Computed values

Within SevenNet-l3i5 (machine-learned potential), NbVCN (I4$_1$md, no. 109) is found to have a mean atomic volume of 10.2 Å³/atom. AlGa$_2$PAs$_2$ (Imm2, no. 44) was studied in DFT-r2SCAN, where its mean atomic volume equals 22.0 Å³/atom. Within DFT-PBEsol, Hf2ZrN (Cmmm) is found to have a mean atomic volume of 17.2 Å³/atom. Within MACE-MPA-0 (machine-learned potential), In$_2$Zn$_2$MgO$_6$ (R3m, no. 160) is found to have a mean atomic volume of 13.3 Å³/atom. Si (Ia-3) (+0.5% biaxial strain in the (110) plane) was studied in SCC-DFTB (tight binding), where its mean atomic volume equals 18.6 Å³/atom. Experiment gives unstrained Si (Ia-3) a volume of 18.26 Å³/atom (diffraction). Within DFT (LDA), ordered In$_{0.5}$Al$_{0.5}$Sb$_{0.25}$As$_{0.75}$ (P$\bar{4}$m2, no. 115) (+0.75% uniaxial strain along [001]) is found to have a mean atomic volume of 26.2 Å³/atom. Within PET-OMat-S+D3(BJ) (machine-learned potential), ordered Hf$_{0.5}$Zr$_{0.5}$PtS$_4$ (C2/m, no. 12) is found to have a mean atomic volume of 19.7 Å³/atom. Heusler ScPd2In (Fm-3m) was studied in HISS, where its mean atomic volume equals 17.4 Å³/atom. Within rev-vdW-DF2, Al$_3$Cu$_2$Rh (P$\bar{3}$m1, no. 164) is found to have a mean atomic volume of 13.2 Å³/atom. Within DFT-HSE06, Mn$_2$SrAs$_2$ (P$\bar{3}$m1, no. 164) (remark: not the ground state; doubtful: it relaxed to a cell whose proportions differ from the given one's by over 8%) is found to have a mean atomic volume of 24.6 Å³/atom. Within HISS, PdCu (R-3m) is found to have a mean atomic volume of 13.5 Å³/atom. In experiments on PdCu (Pm-3m), the volume is 13.34 Å³/atom (diffraction). AuZr (Pmma, no. 51) was studied in r2SCAN+SOC, where its mean atomic volume equals 19.4 Å³/atom. AlZnLa (Imm2, no. 44) was studied in DFT-r2SCAN, where its mean atomic volume equals 23.0 Å³/atom. CdSnF6 (Fm-3m) was studied in PBEsol+D3(BJ)-ATM, where its mean atomic volume equals 18.1 Å³/atom. When CdSnF6 (R-3) is measured, the volume is 15.06 Å³/atom (diffraction). Ga$_2$BAlN$_3$As (Pm, no. 6) was studied in DFT-PBEsol, where its mean atomic volume equals 11.8 Å³/atom. Mo$_4$NbTi (F$\bar{4}$3m, no. 216) was studied in DFT-HSE06, where its mean atomic volume equals 16.7 Å³/atom. Within r2SCAN+D3(BJ), LaCa$_2$O$_2$ (R$\bar{3}$m, no. 166) is found to have a mean atomic volume of 19.4 Å³/atom. Fe$_7$Mn (Fm$\bar{3}$m, no. 225) was studied in MACE-MPA-0 (machine-learned potential), where its mean atomic volume equals 10.8 Å³/atom. Within DFT-HSE06, Ge5SSeTe3 (R3m) (remark: doubtful: two programs disagree under PBEsol) is found to have a mean atomic volume of 35.6 Å³/atom. Within GAM, PdRaBaO$_3$ (C2/c, no. 15) is found to have a mean atomic volume of 19.4 Å³/atom. In$_4$Sb$_3$Bi (Amm2, no. 38) was studied in SOGGA, where its mean atomic volume equals 35.1 Å³/atom. ZrNbCr4 (F-43m) was studied in MACE-MPA-0 (machine-learned potential), where its mean atomic volume equals 14.7 Å³/atom. Within DFT-PBEsol, ordered In$_{0.5}$Al$_{0.5}$P$_{0.25}$As$_{0.75}$ (P3m1, no. 156) (+2.4% biaxial strain in the (10-10) plane) is found to have a mean atomic volume of 25.5 Å³/atom. Within DFT-HSE06, AuAg (Pmma, no. 51) is found to have a mean atomic volume of 17.6 Å³/atom. Within PET-MAD-S 1.6+D3(BJ) (machine-learned potential), Zn$_3$HgCd$_2$S$_6$ (P3m1, no. 156) (-1% biaxial strain in the (10-10) plane) is found to have a mean atomic volume of 21.9 Å³/atom. CuGe$_4$S$_2$Se$_3$ (R3m, no. 160) was studied in DFT-PBEsol, where its mean atomic volume equals 20.4 Å³/atom. Within DFT-HSE06, PbRhHfLi (F$\bar{4}$3m, no. 216) is found to have a mean atomic volume of 16.8 Å³/atom. InAl2P3 (P3m1) (+0.5% biaxial strain in the (0001) plane) was studied in DFT-r2SCAN, where its mean atomic volume equals 22.3 Å³/atom. ScCa$_2$N$_3$ (Immm, no. 71) was studied in rSCAN, where its mean atomic volume equals 13.7 Å³/atom. ordered Ga$_{0.6}$Al$_{0.4}$P$_{0.4}$Sb$_{0.6}$ (R3m, no. 160) (-0.5% biaxial strain in the (0001) plane) was studied in DFT-r2SCAN, where its mean atomic volume equals 25.1 Å³/atom. Mg3Zr (P-6m2) was studied in HISS+SOC, where its mean atomic volume equals 22.6 Å³/atom. Within DFT-HSE06, tricopper silicide (Cu$_3$Si) (I4/mmm, no. 139) is found to have a mean atomic volume of 12.0 Å³/atom.